formula & symmetry & functional & average volume per atom [Å3/atom] & experimental value \\
\hline
zinc oxide ZnO & R3m & HSE06 & 11.9 & ZnO (P63mc): volume = 11.90 Å³/atom (298 K, diffraction) \\
Y6Ga6SeS2 & C2/m & PBEsol & 20.8 & - \\
NaAcPo2 & R-3m & PET-MAD-S 1.6 (machine-learned potential) & 38.5 & - \\
intermetallic VCu2 & P6/mmm & MACE-MPA-0 (machine-learned potential) & 12.4 & - \\
HfZr2NbN4 & R3m & PBEsol & 11.4 & - \\
Ni4Br5Cl3 & P1 & r²SCAN+rVV10 & 22.4 & - \\
intermetallic V12MoWMn2 & I4/mmm & r2SCAN & 13.1 & - \\
CsI2 & C2/m & AM05 & 59.3 & - \\
Sc2SbAsS6 & Pm & rVV10 & 23.0 & - \\
palladium platinum silicide PdPtSi2 & Pmn21 & r²SCAN+rVV10+SOC & 14.8 & - \\
intermetallic Y3CuZn2 & P4/mmm & r2SCAN & 22.0 & - \\
VF3 & Pnma & PBEsol & 13.1 & VF3 (R-3c): volume = 12.95 Å³/atom (diffraction) \\
intermetallic MoRu2 & C2/m & PET-OMat-S (machine-learned potential) & 14.4 & - \\
intermetallic V2CrMn & Fm-3m & r2SCAN & 11.9 & - \\
intermetallic Pd5Au & Cmmm & r2SCAN & 15.3 & - \\
intermetallic Y2ScNiZn2 & P2/m & HSE06 & 20.4 & - \\
TiIrGe & P-6m2 & MACE-MPA-0 (machine-learned potential) & 15.1 & - \\
Mg2GePbP4 & I-4 & MS1 & 24.3 & - \\
AgCu7 & P4/mmm & EAM (force field) & 12.5 & - \\
intermetallic Fe7Co2Al3 & Immm & PBEsol & 11.3 & - \\
intermetallic Co2Ag3Cu & P3m1 & PBEsol & 13.9 & - \\
Li3PS2O2 & Fmm2 & PBEsol & 13.8 & - \\
intermetallic FeCoNi6 & Fm-3m & r2SCAN & 10.7 & - \\
hafnium indium nitride Hf6In2N & P-3m1 & mBEEF & 19.0 & - \\
Hf3ZrNi4Ga2Sb2 & C2 & SG4 & 17.4 & - \\
zirconium titanium nitride Zr5TiN6 & P-6 & r2SCAN & 12.7 & - \\
zirconium osmium arsenide ZrOsAs & P-62m & r2SCAN & 16.5 & - \\
intermetallic YIrZn & Cmcm & r2SCAN & 18.8 & - \\
intermetallic Ta3Nb5 & Im-3m & r2SCAN & 18.0 & - \\
CrRu2 & Pnma & r2SCAN & 13.0 & - \\
intermetallic ScZn4Ga2 & P2/m & HSE06 & 16.7 & - \\
Li4V4Os4SnPb3 & P-43m & HSE06 & 15.1 & - \\